First-principles data

hybrid DFT (HSE06) predicts that α-tin in Fd-3m, No. 227 (+0.5% (110) biaxial strain) (remark: without LO-TO splitting) has a maximum zone-center phonon frequency (no LO-TO splitting) of 194 cm^-1. In experiments on Sn (diamond cubic (alpha-Sn), Fd-3m), the highest zone-centre phonon is 198 cm⁻¹ (film, 300 K, Raman spectroscopy).
PET-MAD-S 1.6 (machine-learned potential) gives Pt2NbTa in C2/m, No. 12 (+1.6% (001) biaxial strain) (remark: without LO-TO splitting) a maximum zone-center phonon frequency (no LO-TO splitting) of 236 cm^-1.
MACE-MPA-0+D3(BJ) (machine-learned potential) gives Cs3Au2I in Immm (on the lattice of Cs3Au2Br) (remark: without LO-TO splitting) a maximum zone-center phonon frequency (no LO-TO splitting) of 109 cm^-1.
DFT-PBEsol predicts that Pt2BaAs in I-42d, No. 122 (remark: without LO-TO splitting) has a maximum zone-center phonon frequency (no LO-TO splitting) of 324 cm^-1.
DFT-PBEsol gives InCu2 in C2/c, No. 15 (remark: without LO-TO splitting) a maximum zone-center phonon frequency (no LO-TO splitting) of 210 cm^-1.
DFT-PBEsol predicts that MgCaBaTe3 in Cmcm, No. 63 (-1.5% (100) biaxial strain) (remark: without LO-TO splitting) has a maximum zone-center phonon frequency (no LO-TO splitting) of 277 cm^-1.
DFT-PBEsol gives Zn5HgMg2Se8 in P3m1, No. 156 (remark: without LO-TO splitting) a maximum zone-center phonon frequency (no LO-TO splitting) of 331 cm^-1.
PET-OMAD-S (machine-learned potential) predicts that Cd4HgSe4Te in Imm2, No. 44 (remark: without LO-TO splitting) has a maximum zone-center phonon frequency (no LO-TO splitting) of 184 cm^-1.
DFT-PBEsol gives Au3Sr in R-3m, No. 166 (remark: without LO-TO splitting) a maximum zone-center phonon frequency (no LO-TO splitting) of 142 cm^-1.
PET-MAD-S 1.6 (machine-learned potential) gives TiSnF6 in Fm-3m, No. 225 (remark: without LO-TO splitting) a maximum zone-center phonon frequency (no LO-TO splitting) of 590 cm^-1.
hybrid DFT (HSE06) predicts that AgCsO2 in Pmmm, No. 47 (remark: without LO-TO splitting) has a maximum zone-center phonon frequency (no LO-TO splitting) of 568 cm^-1.
DFT-PBEsol gives Be2Li2PAs in P-6m2, No. 187 (remark: without LO-TO splitting) a maximum zone-center phonon frequency (no LO-TO splitting) of 662 cm^-1.
DFT-PBEsol predicts that divanadium carbide in R-3m, No. 166 (remark: without LO-TO splitting) has a maximum zone-center phonon frequency (no LO-TO splitting) of 739 cm^-1.
DFT-PBEsol predicts that Mg3ZnO4 in P3m1 (remark: without LO-TO splitting) has a maximum zone-center phonon frequency (no LO-TO splitting) of 640 cm^-1.
DFT (r2SCAN) gives molybdenum mononitride in P63/mmc, No. 194 (+0.5% axial strain in the [0001] direction) (remark: without LO-TO splitting) a maximum zone-center phonon frequency (no LO-TO splitting) of 595 cm^-1.
HISS gives ThSi2-type YSi2 in I41/amd (+1.5% biaxial strain in the (001) plane, other dimensions held) (remark: without LO-TO splitting) a maximum zone-center phonon frequency (no LO-TO splitting) of 428 cm^-1.
DFT-PBEsol gives ZrNi6Al in P4/mmm (at 4 GPa) (remark: without LO-TO splitting) a maximum zone-center phonon frequency (no LO-TO splitting) of 349 cm^-1.
DFT-PBEsol predicts that Pb3Ge5 in Amm2, No. 38 (+2.25% (010) biaxial strain) (remark: without LO-TO splitting) has a maximum zone-center phonon frequency (no LO-TO splitting) of 239 cm^-1.
EAM (force field) predicts that AlPd in Pmmn, No. 59 (at the lattice parameters of NiAl) (remark: doubtful: it relaxed to a cell whose proportions differ from the given one's by over 8%; without LO-TO splitting) has a maximum zone-center phonon frequency (no LO-TO splitting) of 341 cm^-1.
DFT (r2SCAN) predicts that Sn2Cu2Ca in C2/m, No. 12 (-1.5% axial strain in the [001] direction) (remark: without LO-TO splitting) has a maximum zone-center phonon frequency (no LO-TO splitting) of 222 cm^-1.
hybrid DFT (HSE06) predicts that Na3TeF in Pm-3m, No. 221 (-2.4% (001) biaxial strain) (remark: without LO-TO splitting) has a maximum zone-center phonon frequency (no LO-TO splitting) of 279 cm^-1.
HSE06+D3(BJ) predicts that YCuTe2 in R3m, No. 160 (remark: without LO-TO splitting) has a maximum zone-center phonon frequency (no LO-TO splitting) of 237 cm^-1.
DFT-PBEsol predicts that NiSi2 in Fm-3m (-1% biaxial strain in the (001) plane) (remark: without LO-TO splitting) has a maximum zone-center phonon frequency (no LO-TO splitting) of 343 cm^-1.
DFT-PBEsol gives AlGaIn2As3P in Cm, No. 8 (-2% (001) biaxial strain) (remark: without LO-TO splitting) a maximum zone-center phonon frequency (no LO-TO splitting) of 362 cm^-1.
BEEF-vdW gives InGeTe2 in R-3m (+3% biaxial strain in the (0001) plane, other dimensions held) (remark: without LO-TO splitting) a maximum zone-center phonon frequency (no LO-TO splitting) of 115 cm^-1.
DFT-PBEsol gives Ti2Si3C5 in P3m1, No. 156 (remark: without LO-TO splitting) a maximum zone-center phonon frequency (no LO-TO splitting) of 849 cm^-1.
DFT-PBEsol gives Bi2GaIn in P-4m2, No. 115 (remark: without LO-TO splitting) a maximum zone-center phonon frequency (no LO-TO splitting) of 173 cm^-1.
DFT (r2SCAN) gives In4GaP2As3 in Imm2, No. 44 (+3% (001) biaxial strain) (remark: without LO-TO splitting) a maximum zone-center phonon frequency (no LO-TO splitting) of 311 cm^-1.
DFT (r2SCAN) predicts that Zn5Hg3S5Se3 in P3m1, No. 156 (+1.2% (0001) biaxial strain) (remark: without LO-TO splitting) has a maximum zone-center phonon frequency (no LO-TO splitting) of 328 cm^-1.
DFT-PBEsol gives HfTi3Si2 in P-3m1 (remark: without LO-TO splitting) a maximum zone-center phonon frequency (no LO-TO splitting) of 359 cm^-1.
optPBE-vdW gives Cu4HfMg in F-43m, No. 216 (remark: without LO-TO splitting) a maximum zone-center phonon frequency (no LO-TO splitting) of 303 cm^-1.
PET-OMat-S (machine-learned potential) predicts that Ta7Ti in P4/mmm, No. 123 (remark: without LO-TO splitting) has a maximum zone-center phonon frequency (no LO-TO splitting) of 194 cm^-1.